DFT results

Fe3Ge (Pm-3m, #221) / PBE / net spin moment: 1.6 μB/atom; vs experimental value: saturation moment per atom 1.65 μB (cubic)
Bi2SbAsS3Te3, sheet / HSE06 (remark: doubtful) / E_vac − E_CBM: 5.1 eV
TiSnSe (P3m1, #156), (11-20) face, 5.0 Å film / PBE (remark: doubtful: it includes the strain energy of another functional's geometry) / surface energy: 0.6 J/m²
Sc2Ge2Te5 (P-3m1, #164), neutral vacancy on the Sc sublattice, 36-atom cell / rev-vdW-DF2 / average outward movement of the atoms coordinating the defect site: 0.118 Å / largest host-atom relaxation distance: 0.410 Å
Zr3Al, (111) film, about 8 Å thick, with Mg for the outermost Al / PBEsol / work function: 4.1 eV
rocksalt PbTe (Fm-3m, #225), Se at the Te position, 1 in 16 / r²SCAN / substitution energy: -0.2 eV
In2NP (P3m1, #156), (11-20) face, 3.8 Å film / PBEsol / calculated E_gap: 1.6 eV
L10 AuCu, (110) face, 8.1 Å film / PBE / surface energy: 1.1 J/m²
LiCaMg3B3N6 (R-3m, #166) / r²SCAN / low-frequency dielectric constant: 40
HfSi (P63/mmc), (10-10) surface, 9.7 Å film / WC / D(E) averaged from about 0.2 eV below to about 0.2 eV above EF: 0.318 states/eV per atom
RuCoPtNi (P4mm), (110) surface, 7.4 Å film / r²SCAN (remark: doubtful) / work function: 5.0 eV
AlGa2As3 (Cmc21, #36), (010) face, 10.4 Å film / LDA / calculated E_gap: 1.1 eV
In2ScGaO6 (R3, #146) / PW91 / formation enthalpy: -2.1 eV/atom
TiSiO4 (Cmmm, #65), neutral vacancy on the Si sublattice, under -2% of biaxial strain in the (001) plane (on the ordered crystal's own axes), 24-atom cell, from the pure elements / PET-OMat-S+D3(BJ) (machine-learned potential) / E_f: 13.0 eV
Ga3V3N8 (P-6, #174), O at the N position (next to 3 V), 1 in 16 / PBE (remark: doubtful) / D(E) averaged from about 0.4 eV below to about 0.4 eV above EF: 0.251 states/eV per atom
CuAg7Cd4 (P-3m1, #164) / PBE / calculated E_gap: 0.0 eV
ScZnInO4 (R3m, #160) / HSE06 / calculated largest spacing between adjacent energy levels near the Fermi level: 3.423 eV / calculated energy of the lowest unoccupied state relative to the highest occupied state: 3.423 eV
ScAlO3 (C2/m, #12), (100) face, 10.6 Å film / r²SCAN (remark: doubtful: it includes the strain energy of another functional's geometry) / surface energy: 1.9 J/m²
VPtSi (F-43m, #216), (110) face, 6.1 Å film / PET-OMat-S (machine-learned potential) / surface energy: 1.7 J/m²
Zr3C2N (P-31m, #162), (10-10) face, 9.7 Å film / PBEsol / calculated E_gap: 0.0 eV
NaLaO2 (I41/amd, #141), (001) face, 14.2 Å film / PBEsol / surface energy: 0.5 J/m²
wolframite-type MnMoO4 (P2/c), Ga substituting for Mn, 1 in 4 / PBEsol (remark: not the ground state) / net spin magnetic moment per cell: 14 Bohr magnetons / max. atomic spin moment ms: 3.646 Bohr magnetons
MnCoAs (P4/nmm, #129) / PBEsol / calculated E_gap: 0.0 eV
alpha-cristobalite SiO2 (P41212, #92) / PET-MAD-S 1.6 (machine-learned potential) / volume: 14 A^3/atom; vs experimental value: volume 14.27 Å³/atom (296 K, diffraction)